Calculated properties

Calculations on BaTiO3 (space group Amm2) (-2.4% uniaxial strain along [100]) with GW (G0W0@PBE) yield a calculated lowest direct band-gap energy E_dir of 4.964 eV. When unstrained BaTiO3 (tetragonal, P4mm) is measured, the smallest direct gap is 3.05 eV (single crystal, 298 K, from k^2 extrapolation, optical absorption edge). Calculations on AlN (aluminium nitride) (space group P6_3/mmc) (under 2 GPa) with HSE06 yield a calculated lowest direct band-gap energy E_dir of 3.819 eV. In the lab, AlN (F-43m) shows a smallest direct gap of 5.93 eV (film, spectroscopic ellipsometry). With PBE0@PBE, we obtain for ordered Cd0.5Hg0.25Zn0.25Te (space group P3m1) a calculated lowest direct band-gap energy E_dir of 1.719 eV. Calculations on 4H-carborundum with HSE06 yield a calculated lowest direct band-gap energy E_dir of 4.422 eV. Experiment gives SiC (3C, F-43m) a smallest direct gap of 5.8 eV (X5v-X1c critical point transition, assigned with band calculation, reflectivity). Calculations on half-Heusler titanium nickel stannide with SCAN yield a calculated lowest direct band-gap energy E_dir of 1.382 eV. With PBEsol, we obtain for ordered Ga0.5Al0.5As (space group P3m1) a calculated lowest direct band-gap energy E_dir of 0.823 eV. Calculations on ordered In0.25Ga0.75P (space group R3m) with r2SCAN+rVV10 yield a calculated lowest direct band-gap energy E_dir of 1.453 eV. Calculations on ordered Ba0.5Ca0.5ZrO3 (space group P4/mmm) (at the lattice parameters of BaSrZr2O6) with PBE yield a calculated lowest direct band-gap energy E_dir of 3.554 eV. With HSE06, we obtain for In2GaAsSb2 (space group P3m1) (under 6 GPa) a calculated lowest direct band-gap energy E_dir of 0.333 eV. With HSE06+D3(BJ)-ATM, we obtain for ordered Mg0.75Zn0.25O (space group Cmmm) (+2.4% equibiaxial strain in (001)) a calculated lowest direct band-gap energy E_dir of 4.978 eV. With LAK, we obtain for Lu2GaAlO6 (space group C2/m) a calculated lowest direct band-gap energy E_dir of 5.013 eV. With HSE06@PBE, we obtain for ordered Cd0.8Hg0.2S (space group P3m1) a calculated lowest direct band-gap energy E_dir of 1.339 eV. Calculations on ordered In0.25Ga0.75Te (space group P3m1) with LAK yield a calculated lowest direct band-gap energy E_dir of 1.021 eV. Calculations on ordered BaHg0.5Zn0.5O2 (space group P2) (+4.5% equibiaxial strain in (100)) with HSE06@PBE yield a calculated lowest direct band-gap energy E_dir of 2.818 eV. With PBE+D3(BJ), we obtain for ordered AlP0.25Sb0.25As0.5 (space group I-4) a calculated lowest direct band-gap energy E_dir of 1.100 eV. Calculations on Sc4In2GaAlN8 (space group Cm) (+4.5% uniaxial strain along [010], other dimensions held) with PBEsol yield a calculated lowest direct band-gap energy E_dir of 1.110 eV.